Computed values

Calculations on SrAg2Se2 (C2/c) with HSE06 hybrid DFT (remark: doubtful: it includes the strain energy of another functional's geometry) yield a heat of formation of -0.94 eV atom⁻¹.

Calculations on Ba2Bi2O5 (Ima2) (under biaxial strain of -4.5% in the (001) plane, other dimensions fixed) with HSE06 hybrid DFT yield an average nearest-neighbor distance of 2.180 angstrom and a minimum first-shell distance around Bi of 2.026 angstrom.

With HSE06 hybrid DFT, we obtain for ScGaN2 (R-3m) a theoretical band-gap energy of 2.61 eV.

With DFT (PBEsol), we obtain for MgNi2TaO6 (R3) a DOS within ~0.2 eV of EF of 0.219 states/eV per atom, a degree of spin polarisation around EF of 96.79 % and a maximum site-projected spin moment of 1.213 μB.

With DFT (PBEsol), we obtain for ZnSnS (P21/m) a mean bond length between the Zn site and its 6 nearest neighbours of 2.773 angstrom.

As measured, Ba2BiTaO6 (R-3) has a band gap of 3.2 eV (film, 40 nm, optical absorption). Calculations on cubic double perovskite Ba2BiTaO6 with r2SCAN meta-GGA yield a theoretical band-gap energy of 2.99 eV.

Calculations on CuTe (P4/nmm) with r2SCAN+rVV10 yield a DOS within ~0.2 eV of EF of 0.504 states/eV per atom and an average electron speed at the Fermi level of 5.893 10⁵ m/s.

Calculations on Rh5Ni (Cmmm) with HSEsol yield a DOS within ~0.2 eV of EF of 1.096 states/eV per atom.